## Zn4ON2 in R3m
r²SCAN+rVV10 results
ρ_calc: 6.22 g/cm^3
atomization energy per atom: 3.24 eV atom⁻¹
N(E_F): 0.012 per eV per atom

## SrMg2Al2N4 in Cm, monoclinic
derived from the RPA on formation and cohesion (on PBEsol's orbitals) results
ΔE_f per N atom (RPA): -2.68 eV

## As2Se3 in R-3m, rhombohedral
r²SCAN+rVV10 results
formation energy from the elements: -0.10 eV atom⁻¹
measured: As2Se3 (P21/c): formation enthalpy = -85.9 kJ/mol, or -0.178 eV per atom (at 298 K, by fluorine combustion calorimetry)

## Ba3Ni4Sb6 in C2/m, monoclinic
r²SCAN+rVV10 results
total magnetic moment per atom: 0.00 μB/atom

## Ta3SiTe6 in Pc, monoclinic
r²SCAN+rVV10 results
total magnetic moment per atom: 0.00 μB/atom

## CaGeIrO6 in P312, trigonal
r2SCAN meta-GGA results
formation energy from the elements: -1.72 eV atom⁻¹

## BaPtGe2P in I4mm, tetragonal
r2SCAN meta-GGA results
formation energy from the elements: -0.72 eV atom⁻¹

## RbMnS2 in C2/c, monoclinic
r2SCAN meta-GGA results
theoretical E_gap: 0.52 eV

## CaY3Se3 in Pm-3m
r2SCAN meta-GGA results
formation energy from the elements: -1.71 eV atom⁻¹

## AgBiS2 in P-31m, trigonal
r²SCAN+D4 results
ρ_calc: 7.11 g/cm^3
E_hull (compound itself excluded from the hull): 67 meV atom⁻¹
measured: AgBiS2 (matildite, P-3m1): density = 6.9 g/cm³ (specific gravity of mineral)

## Tl2Ni2BrCl5 in P4/mmm
r²SCAN+rVV10 results
maximum local magnetic moment: 1.50 μB
magnetization: 0.00 T
energy change from FM to the most stable non-FM ordering: -238 meV per magnetic atom

## Bi2Ti2O5Se2 in I4/mmm, tetragonal
HSE06 hybrid DFT results
V/N: 17.6 Å³/atom

## antifluorite Mg2C
r2SCAN meta-GGA results
theoretical smallest direct band-gap energy E_g,dir: 1.96 eV

## VCrH3 in Cm
r2SCAN meta-GGA results
formation energy from the elements: -0.10 eV atom⁻¹

## HgFe(SCN)4 in I-4
r2SCAN meta-GGA results
theoretical E_gap: 0.54 eV

## Na3AlZrBr10 in R3m, rhombohedral
r2SCAN meta-GGA results
total magnetic moment per atom: 0.00 μB/atom

## SrV4O9 in P4/n, tetragonal
r²SCAN+U results
total magnetic moment per atom: 0.00 μB/atom

## Li3TlCl6 in R3
r²SCANh results
formation energy from the elements: -1.59 eV atom⁻¹

## BaSrSi in Pnma, orthorhombic, element: H
r2SCAN meta-GGA results
average binding energy E_b of H in the voids of the host lattice: 0.30 eV atom⁻¹
volumetric strain ΔV/V_0 due to filling with H: 2.5 %
hydrogen atoms accommodated per host formula unit: 1
decomposition energy after filling with hydrogen (negative if stable): 128 meV atom⁻¹
magnitude of the volume change per added H atom: 2.7 Å3

## YCrO4 in I4_1/a, tetragonal
r2SCAN meta-GGA results
remark: the magnetic order is undecided
total magnetic moment per atom: 0.17 μB/atom

## LiFeCl3 in Amm2, orthorhombic
r²SCAN+U results
ρ_calc: 2.71 g/cm^3
E_hull (compound itself excluded from the hull): 25 meV atom⁻¹

## Ca3SbCl3 in Pm-3m, cubic
DD-RSH-CAM with spin-orbit coupling results
theoretical bandgap difference (lowest direct − fundamental, DD-RSH-CAM): 0.00 eV

## FeAl3O6 in Pc
r²SCAN+U results
total magnetic moment per atom: 0.00 μB/atom

## Pb2MgF6 in P-3m1, trigonal
HSE06 hybrid DFT results
theoretical E_gap: 6.08 eV